formula & symmetry & system & functional & remark & result & lab value \\
\hline
CrGe$_{2}$MoTe$_{6}$ & - & sheet, +0.5% in-plane uniaxial strain perpendicular to the shortest lattice vector & PW91 & - & electron affinity χ 4.80 eV & - \\
AlCuMnZn & P4mm & - & MACE-MPA-0 (machine-learned potential) & - & ΔH$_{f}$ -0.16 eV atom⁻¹ & - \\
GeN$_{8}$Si$_{5}$ & I$\bar{4}$ & under biaxial strain of +4.5% in the (100) plane & r²SCAN & - & strain energy E$_{s}$ 47.68 meV per atom; mean in-plane stress σ$_{∥}$ (positive = tensile) 17.26 GPa & - \\
alpha-Sn & Fd-3m & - & r²SCAN & - & compression modulus 43 GPa & bulk modulus = 42.6 GPa (α (diamond cubic)) \\
STe$_{2}$V$_{2}$ & P$\bar{6}$m2 & without spin polarization & optB86b-vdW & doubtful: it includes the strain energy of another functional's geometry & energy difference E − E$_{FM}$ (reference initialized as FM) 70.65 meV per V atom & - \\
manganese dioxide & P4$_{2}$nm & - & r²SCAN+rVV10 & - & total magnetic moment per atom 0.00 Bohr magnetons per atom & - \\
N$_{3}$TaW$_{2}$ & P$\bar{6}$2c & under biaxial strain of +2.4% in the (0001) plane, other dimensions fixed & r²SCAN & - & N(E) within ~0.4 eV of E$_{F}$ 0.486 states/eV per atom & - \\
2H-aluminum nitride & - & - & GGA-PBEsol & - & volume per atom 10.5 Å³/atom & volume = 10.43 Å³/atom (diffraction) \\
Cs$_{4}$O$_{6}$TeW & P3 & - & B3LYP & - & calculated bandgap energy 3.86 eV & - \\
Al$_{3}$C$_{3}$Ti & P6$_{3}$/mmc & - & optB88-vdW & doubtful: it includes the strain energy of another functional's geometry & ΔH$_{f}$ -0.41 eV atom⁻¹ & - \\
Hf$_{2}$O$_{8}$SiSn & I$\bar{4}$m2 & under biaxial strain of +3% in the (001) plane & GGA-PBEsol & - & calculated bandgap energy 3.15 eV & - \\
GaIn$_{5}$N$_{6}$ & P31m & +3% axial strain along [1$\bar{1}$00] at fixed cross-section & LDA & doubtful & strain energy E$_{s}$ 9.099 meV per atom & - \\
CaMg2Bi2 & P-3m1 & -0.5% biaxial strain in the (0001) plane & GGA-PBEsol & - & volume per atom 29.3 Å³/atom & unstrained CaMg2Bi2 (P-3m1): volume = 29.76 Å³/atom (diffraction) \\
CdK$_{2}$Sb$_{2}$Zn & P$\bar{6}$m2 & - & r²SCAN & doubtful: the gap is so narrow that the bands may be inverted & m$_{e}$* 0.05 m0 & - \\
dyscrasite (Ag$_{3}$Sb) & Pmm2 & uniaxial strain ε = -1% along [001] & LDA & - & calculated bandgap energy 0.00 eV & unstrained Ag3Sb (phase not stated): band gap = 0 eV (metallic, no gap) \\
SnSiO4 & I41md & - & MACE-MPA-0 (machine-learned potential) & - & volume per atom 10.3 Å³/atom & - \\